First-principles data

SnCdSeTe (Pm), on the lattice of SnZnSeTe | DFT (PBEsol) | calculated band gap 0.00 eV
Nb2B3 (Imm2) | hybrid DFT (HSE06) | density of states within about 0.2 eV of the Fermi level 0.408 states/eV per atom
Sn3S2Se4 (P-3m1) | HSE06+D3 | calculated band gap 1.48 eV
TaW3Mo4 (Pmmm), under biaxial strain of -1.5% in the (100) plane | hybrid DFT (HSE06) (remark: without LO-TO splitting) | top optical phonon 291 cm⁻¹
γ-TiCu (P4/nmm), under biaxial strain of +1.5% in the (110) plane | DFT (r2SCAN) | calculated band gap 0.00 eV
CsKPb2O3 (C2) | DFT (PBEsol) | hole mass (harmonic mean over directions) 0.345 m_e | shear modulus (Hill average) 9.86 GPa | Young's modulus (Hill average) 25.31 GPa | highest zone-centre vibration of the computed cell 572.1 cm⁻¹ | energy of mixing from K2Pb2O3 and Cs2Pb2O3 in the I213 structure 13.34 meV/atom | Poisson's ratio (Hill average) 0.284
r-BN (R3m), +1.5% biaxial strain in the (0001) plane, other dimensions held | DD-RSH-CAM | calculated smallest direct gap 7.152 eV [experiment: BN (hexagonal (layered), P63/mmc): smallest direct gap 6.42 eV (film, 300 K, photocurrent excitation spectroscopy)]
Cd3TeS2 (C2) | DFT (r2SCAN) (remark: doubtful: the cell and its end members may not have kept one structure) | energy of mixing from CdTe and CdS in the P3121 structure 34.20 meV/atom
In2GaAlSb4 (I-4) | DFT (LDA) | bulk modulus 51 GPa
Nb3Te2 (I4/mmm), under biaxial strain of +2% in the (001) plane | LDA (VWN) | calculated band gap 0.00 eV
Sr2GeO4 (I4/mmm) | DFT (r2SCAN) (remark: without LO-TO splitting) | top optical phonon 618 cm⁻¹
TiGeSi (P4/mmm) | PET-OMat-S (machine-learned potential) | energy of formation -0.30 eV per atom
Au3NbSe2STe (Cm) | DFT (PBEsol) | mean electron mass 0.23 electron masses
layered perovskite Sr2VO4, under biaxial strain of +2% in the (001) plane | DFT (r2SCAN) (remark: without LO-TO splitting) | top optical phonon 546 cm⁻¹ [experiment: unstrained Sr2VO4 (tetragonal K2NiF4-type, I4/mmm): highest zone-centre phonon 612 cm⁻¹ (ceramic, 13 K, infrared reflectivity)]
Ti2RhPdGa2 (P-6m2) | DFT (r2SCAN) | resistivity from phonons at 300 K (in the basal plane) 36.89 μΩ cm | resistivity from phonons at 300 K (along c) 21.57 μΩ cm | electron-phonon coupling constant λ 0.457 | electrons' mean free path at 300 K 4.812 nm
LiCuIn2Te4 (I-42m) | PBE0-1/3 | calculated band gap 2.38 eV
rhombohedral lanthanum gallate (R-3c), under an applied pressure of 15 GPa | DFT (r2SCAN) | change in volume -6.619 %
PtPdAgGa (P4mm) | M06-SX | density of states within about 0.2 eV of the Fermi level 0.192 states/eV per atom | mean Fermi velocity 12.90 10⁵ m/s
hexagonal beryllium nitride | DFT (r2SCAN) | energy of formation -1.19 eV per atom [experiment: formation enthalpy -571.1 kJ/mol (hexagonal, 298.15 K)]
Sc6SiGeC2 (Fm-3m), under biaxial strain of -1.6% in the (001) plane | SevenNet-0 (machine-learned potential) | energy relative to the unstrained cell 6.007 meV/atom | mean in-plane stress, positive in tension -3.689 GPa
MnP-type nickel germanide, under biaxial strain of -1% in the (001) plane | hybrid DFT (HSE06) | density of states within about 0.2 eV of the Fermi level 0.195 states/eV per atom | energy relative to the unstrained cell 2.375 meV/atom | mean in-plane stress, positive in tension -2.837 GPa
GaCl2Br (C2/m) | DFT (LDA) | volume 27.7 Å³ per atom
Na2InAlSeS3 (P1) | DFT (r2SCAN) | mean electron mass 0.32 electron masses
HfZr3Al4 (Cm) | SG4 | volume 19.1 Å³ per atom